[r2SCAN+D3(BJ)] SnP2O6F2 [P-3], 2D form, 1L: theoretical min. direct gap = 5.872 eV
[r2SCAN meta-GGA] YCa4Se5 [I4/m], P at the Se position (next to 4 Ca and 2 Y), 1 of 15 replaced: a-axis lattice constant = 9.310 Å, cell parameter along the c axis = 5.874 Å, mean dopant-site bond length (CN = 6) = 2.840 Å, volume change per atom = 0.121 %
[DFT-LDA] Ti2NbPd8 [C2/m]: N(E) within ~0.4 eV of EF = 0.595 states/eV per atom
[MGGAC] Al4B2N2As3P [P1]: electron effective mass m* = 0.40 m_e
[r2SCAN+D4] Ga4N2PAs [Cm], (010) facet, 7.1 Å thick film: theoretical min. direct gap = 1.117 eV
[DFT (PBEsol)] LaAg2Zn, (11-20) film, about 11 Å thick (on the ordered crystal's own axes), with Au for the outermost Ag: WF = 3.70 eV
[r2SCANh] VMg5O6 [C2/m], F at the O position (site 2 of 2), 1 of 18 replaced: theoretical max. energy gap near EF = 1.122 eV, theoretical energy separation between the highest filled and lowest empty states = 1.122 eV, M_tot per cell = 10 Bohr magnetons, largest single-site spin moment (m_max) = 2.646 Bohr magnetons
[MS-B86bl] ScIn2AlN4 [Amm2], Zr substituting for Sc, 1 in 4 (remark: doubtful: it includes the strain energy of another functional's geometry): energy of substitution = 0.47 eV
[DFT (PBEsol)] CuAu2Pd5 [I4/mmm], neutral Pd-on-Au antisite defect, 32 atoms/cell: N(E) within ~0.4 eV of EF = 1.168 states/eV per atom
[r2SCAN meta-GGA] ZrTa2Si2 [P4/mbm]: atomic volume = 16.5 Å^3/atom
[r2SCAN meta-GGA] ZrCuGa [Pnma], Li substituting for Cu, 1 in 8: energy of substitution = 0.47 eV
[WC] TlAg2NaSe2 [P-3m1], (11-20) facet, 4.5 Å thick film: theoretical bandgap = 1.31 eV
[r2SCAN+D3(BJ)] 1T-hafnium ditelluride, Pb at the Hf position, 1 of 9 replaced: N(E) within ~0.4 eV of EF = 0.304 states/eV per atom
[EV93] Ga2ZnAl3Cu10 [Amm2]: N(E) within ~0.4 eV of EF = 0.215 states/eV per atom
[HSE06+D3(BJ)] Hf2Pt3Se5Te5 [Cm]: N(E) within ~0.4 eV of EF = 0.187 states/eV per atom
[DFT (PBEsol)] SnAg2SbTe4 [P2/m], neutral Sn-on-Sb antisite defect, 32 atoms/cell: N(E) within ~0.4 eV of EF = 0.350 states/eV per atom
[r2SCAN meta-GGA] Zn4AgLa5, (110) slab, t ≈ 8 Å, outermost Ag atoms replaced with Cu: WF = 3.09 eV
[r2SCAN meta-GGA] BaRhCu2 [R3m], (11-20) surface, 4.3 Å film: specific surface energy = 1.05 J/m2
[GAM] InAu3Sn [Pmmn]: theoretical bandgap = 0.00 eV
[r2SCAN meta-GGA] Zn3CuRh4 [I4/mmm], neutral Zn vacancy (site 2 of 2), 32 atoms/cell: N(E) within ~0.4 eV of EF = 1.114 states/eV per atom
[LDA (VWN)] NbPtAu [Cmcm], (001) surface, 11.6 Å film (remark: doubtful: it includes the strain energy of another functional's geometry): specific surface energy = 2.36 J/m2
[r2SCAN+D3(BJ)-ATM] Ag4Pd3 [Immm]: ΔEf = -0.08 eV atom⁻¹
[RS-DDH] hexagonal gallium(II) telluride: theoretical max. energy gap near EF = 0.902 eV, theoretical energy separation between the highest filled and lowest empty states = 0.902 eV [measured: GaTe (P63/mmc): smallest direct gap = 1.45 eV (film, optical transmission)]
[r2SCAN meta-GGA] ruthenium metal [R-3m], (11-20) facet, 6.7 Å thick film: specific surface energy = 3.40 J/m2
[HSE06 hybrid DFT] Al3RhMg2 [P63/mmc], (10-10) facet, 13.6 Å thick film (remark: doubtful: it includes the strain energy of another functional's geometry): specific surface energy = 0.97 J/m2
[r2SCAN+D3(BJ)] RbO8 [P-1]: N(E) within ~0.4 eV of EF = 0.268 states/eV per atom, G_Hill = 5.55 GPa, VRH Young's modulus = 15.27 GPa, polycrystalline Poisson's ratio ν (Hill average) = 0.376
[PET-MAD-S 1.6 (machine-learned potential)] ZrHfCS [P-6m2], F at the C position, 1 of 8 replaced: energy of substitution = -0.52 eV
[HSE06 hybrid DFT] PtIrTe6 [R-3]: theoretical bandgap = 0.00 eV
[vdW-DF-cx] ordered Ba1.5Sr1.5Mg [C2/m]: N(E) within ~0.4 eV of EF = 1.094 states/eV per atom
[HISS] ordered Mg0.4Cd0.6Te [Imm2]: theoretical bandgap = 2.49 eV [measured: Mg0.4Cd0.6Te (alloy, F-43m): band gap = 2.35 eV (film, 5 K)]
[DFT (PBEsol)] ordered Sr2SnSb0.5P1.5 [Cm]: excess enthalpy over a mechanical mixture of Cmc21 Sr2SnSb2 and Cmc21 Sr2SnP2 = 12.65 meV/atom
[DFT (PBEsol)] Zn5AgPt4 [P4/mmm], (101) facet, 8.4 Å thick film: N(E) within ~0.2 eV of EF = 0.331 states/eV per atom